DFT results

NiCuSb₂ (No. 164), biaxially strained by -2% in the (112̄0) plane; PBEsol; V/N 17.5 Å³/atom [experiment: unstrained NiCuSb2 (P-3m1): volume = 18.26 Å³/atom (diffraction)]
Ti₄Cr₄C₃N (No. 107); PBEsol; V/N 10.5 Å³/atom
ScZn₃ (No. 221); MACE-MPA-0 (machine-learned potential); V/N 16.8 Å³/atom
Hf3Al2B4 (R32); PET-OMat-S (machine-learned potential); V/N 12.5 Å³/atom